First-principles data

| compound | symmetry | system | theory | remark | result | lab value |
|---|---|---|---|---|---|---|
| (10-10)-oriented wurtzite AlSb surface | - | d_slab = 7.6 Å | HSE06@PBE | - | calculated band gap 1.7 eV | bulk AlSb (F-43m): band gap = 1.62 eV (300 K) |
| Nb3WC4 (niobium tungsten carbide) | Pm-3m, no. 221 | - | PBEsol | - | formation energy -0.4 eV/atom | - |
| HfC | - | (001) film, about 12 Å thick, with Nb for the outermost Hf | PBE | - | work function 3.7 eV | - |
| (100)-oriented Al3P2As surface | Imm2, no. 44 | d_slab = 3.9 Å | PBE+D3(BJ) | doubtful: it includes the strain energy of another functional's geometry | surface energy 0.9 J/m2 | - |
| MgCo6Si4Ge2 | P3m1 | - | r2SCAN | doubtful: the cell and its end members may not have kept one structure | energy of mixing from MgCo6Ge6 and MgCo6Si6 in the P6/mmm structure 0.668 meV/atom | - |
| In2AlGaO6 (indium aluminum gallium oxide) | Pm, no. 6 | - | MACE-MPA-0 (machine-learned potential) | - | formation energy -2.1 eV/atom | - |
| LiCoPO4 | I-4 | - | PBEsol | - | net magnetic moment 0.4 μB/atom | LiCoPO4 (olivine, orthorhombic, Pnma): saturation moment per atom = 0.5143 μB (along b, pulsed-field magnetization) |
| SrBaNb2O6 (strontium barium niobium oxide) | P4/mmm, no. 123 | - | LDA | - | lattice constant a 5.692 Å; lattice constant c 4.013 Å | - |
| (11-20)-oriented Sn2SSe surface | R-3m, no. 166 | d_slab = 6.2 Å | optB86b-vdW | - | work function 4.2 eV | - |
| intermetallic CoCuAl2 | Cmmm, no. 65 | point defect Au_Cu (next to 6 Al and 4 Co), 1 of 9 replaced | LDA | doubtful | density of states within about 0.4 eV of the Fermi level 0.599 states/eV per atom | - |
| intermetallic FePt2Ni | P4/mmm, no. 123 | - | PBE | - | net magnetic moment 1.1 μB/atom | - |
| Mg2Cd3O5 (magnesium cadmium oxide) | C2/m, no. 12 | - | PBE | - | lattice constant a 10.73 Å; lattice constant b 3.231 Å; lattice constant c 8.044 Å | - |
| dhcp Co | - | - | r2SCAN | - | net magnetic moment 1.8 μB/atom | Co (phase not stated): saturation moment per atom = 1.72 μB (saturation, low temperature) |
| HfSnTeSSe2 | P1, no. 1 | - | PBE0 | doubtful: it includes the strain energy of another functional's geometry | energy of mixing from HfSnS2Se2 and HfSnTe2Se2 in the C2 structure 3.024 meV/atom | - |
| (100)-oriented Ga-I surface | - | d_slab = 6.8 Å | PBEsol | doubtful | density of states within about 0.2 eV of the Fermi level 0.505 states/eV per atom | - |
| t-HfO2 | - | point defect F_O, biaxial ε∥ = +0.5% on (001), 6.25% F | PBEsol | - | lattice constant a 3.570 Å; lattice constant c 5.101 Å; mean distance from the doped site to its 2 nearest neighbours 2.136 Å; change in volume per atom -0.385 % | - |